First-principles data

Formula & Space group & Method & Remark & Result & observed \\
\hline
Mn5Si3-type Zr$_5$Si$_3$ & - & LAK & - & unit cell dimension a 8.059 Å; cell length c 5.636 Å & a = 7.886 Å (hexagonal) \\
full-Heusler AlVMn$_2$ & - & r2SCAN+D3 & - & unit cell dimension a 6.014 Å & a = 5.932 Å (L2_1) \\
orthorhombic Ta$_3$N$_5$ & - & revPBE & - & unit cell dimension a 3.915 Å; cell length b 10.342 Å; cell length c 10.380 Å & a = 3.886, b = 10.212, c = 10.262 Å (diffraction, on the paper's own axes) \\
Sn$_2$P$_2$Se$_6$ & P2$_1$/c & r2SCANh & - & unit cell dimension a 6.877 Å; cell length b 7.889 Å; cell length c 12.060 Å; ∠(a, c) 124.22 degrees & a = 6.81, b = 7.679, c = 11.706 Å (diffraction structure determination, on the paper's own axes) \\
Pd2ZrGa & Fm-3m & rVV10 & - & unit cell dimension a 6.506 Å & a = 6.375 Å (polycrystal, powder XRD) \\
M'-YTaO4 & P2/c & hybrid DFT (HSE06) & - & unit cell dimension a 5.106 Å; cell length b 5.478 Å; cell length c 5.288 Å; ∠(a, c) 96.44 degrees & a = 5.109, c = 5.296 Å (powder, synchrotron X-ray diffraction, on the paper's own axes) \\
intermetallic YNiAl & P$\bar{6}$2m & HSE06+D3 & - & unit cell dimension a 6.855 Å; cell length c 3.809 Å & a = 7.036, c = 3.839 Å (polycrystal, powder X-ray diffraction) \\
C15 ZrMo2 & Fd-3m & DFT (PBEsol) & - & unit cell dimension a 7.534 Å & a = 7.596 Å (C15) \\
Cs2CdGe3Se8 & P212121 & BLYP & it relaxed far from the starting structure & unit cell dimension a 8.107 Å; cell length b 14.781 Å; cell length c 18.681 Å & a = 7.705, b = 12.682, c = 17.821 Å (293 K, diffraction, on the paper's own axes) \\
PrAs & Fm-3m & PBE0 & - & unit cell dimension a 6.082 Å & a = 6.01 Å (NaCl type, 298 K) \\
Co$_2$SiO$_4$ & Pnma & HSEsol & - & unit cell dimension a 10.164 Å; cell length b 5.939 Å; cell length c 4.745 Å & a = 10.296, b = 5.998, c = 4.781 Å (diffraction, on the paper's own axes) \\
YAg & Pm-3m & RPBE & - & unit cell dimension a 3.688 Å & a = 3.62 Å (CsCl type, 298 K) \\
Fe2P-type Pd$_2$Ge & - & LAK & - & unit cell dimension a 6.795 Å; cell length c 3.601 Å & a = 6.712, c = 3.408 Å (Fe2P type) \\
Ni3TeO6 & R3 & RPBE & - & unit cell dimension a 5.198 Å; cell length c 14.140 Å & a = 5.106, c = 13.762 Å (295 K, X-ray powder diffraction) \\
SrNa$_2$GeS$_4$ & R3c & RPBE & - & unit cell dimension a 24.378 Å; cell length c 7.128 Å & a = 23.543, c = 6.946 Å (296 K, diffraction) \\
TiOCl & Pmmn & SCAN & - & unit cell dimension a 3.376 Å; cell length b 3.759 Å; cell length c 8.208 Å & a = 3.789 Å (orthorhombic layered, 293 K, powder x-ray diffraction, on the paper's own axes) \\